Pb4Se3Te (space group C2/m) (+0.75% biaxial strain in the (100) plane) was studied in DFT (PBE) (remark: doubtful: the gap is so narrow that the bands may be crossed or inverted), where its calculated band-gap energy equals 0.14 eV. Within WC, fcc Ni is found to have a density of states N(E) averaged over approximately EF ± 0.2 eV of 1.692 states/eV per atom, a mean Fermi speed of 2.806 10⁵ m/s, a degree of spin polarisation around EF of -78.85 % and a highest spin magnetic moment among all atomic sites of 0.682 μ_B. Measurements on Ni (Fm-3m) find an ordered moment of 0.62 μB (for Ni, neutron scattering). CdZn2Se3 (space group P3m1, no. 156) was studied in PBE+D3, where its electron effective mass equals 0.08 m_0. Within PBE+D3(BJ), ordered InSe0.5S0.5 (space group P-6m2, no. 187) (remark: without LO-TO splitting) is found to have a top zone-centre optical mode of 273 cm^-1. La2CoNi (space group R3m, no. 160) (under 6 GPa) was studied in rev-vdW-DF2, where its atomic volume equals 22.3 Å³ per atom. Within PET-MAD-S 1.6+D3(BJ) (machine-learned potential), SnPtS4 (space group C2/m, no. 12) ((001) biaxial strain, ε∥ = +3%, ε⊥ = 0) is found to have an energy difference ΔE with respect to the unstrained lattice of 14.54 meV/atom and an average in-plane stress (σxx + σyy)/2 (tensile > 0) of 3.410 GPa. ZnC6 (space group P6/mmm, no. 191) was studied in DFT-LDA (remark: doubtful: the gap is so narrow that the bands may be crossed or inverted), where its calculated band-gap energy equals 0.04 eV. Within DFT (PBEsol), ordered PbGe1.5Si1.5 (space group Cm, no. 8) (remark: doubtful) is found to have a density of states N(E) averaged over approximately EF ± 0.2 eV of 0.069 states/eV per atom. ordered MgS0.5Se0.5 (space group P3m1, no. 156) (uniaxial strain ∥ [0001]: +2%, transverse dimensions constant) was studied in DFT (PBEsol), where its avg. NN distance rNN equals 2.495 Å, its shortest S–neighbor distance in the first coordination shell equals 2.469 Å and its distance from S to its farthest first-shell neighbor equals 2.491 Å. ZnSiO3 (space group C2/m) (-0.8% biaxial strain in the (010) plane) was studied in CHGNet 0.3.0 (machine-learned potential), where its atomic volume equals 9.7 Å³ per atom. As measured, unstrained ZnSiO3 (C2/c) has a volume of 11.05 Å³/atom (diffraction). Within DFT-LDA, NbPI (space group P-6m2, no. 187) (under 0.5 GPa) is found to have a density of states N(E) averaged over approximately EF ± 0.2 eV of 0.892 states/eV per atom. Within DFT-LDA, Li6CaCl8 (space group Fm-3m, no. 225) is found to have a calculated band-gap energy of 5.97 eV. Ti3Pt3Ge2Si (space group P3m1, no. 156) (+1% equibiaxial strain in (0001)) was studied in DFT (PBE), where its atomic volume equals 17.9 Å³ per atom. Within DFT-LDA, In2Ge2O7 (space group Fd-3m) (+2% biaxial strain in the (001) plane, other dimensions held) (remark: doubtful) is found to have a hole effective mass mh* harmonically averaged over directions of 1.724 m_0. Within HSE06@PBE, Hf3SiO8 (space group P2/m, no. 10) is found to have a calculated smallest valence-to-conduction band gap at the same k-point of 4.903 eV. Within HSE06@PBE, paraelectric LiNbO3 (space group R-3c) is found to have a calculated band-gap energy of 4.56 eV. Experiment gives LiNbO3 (R3c) a band gap of 4.0 eV (approximate).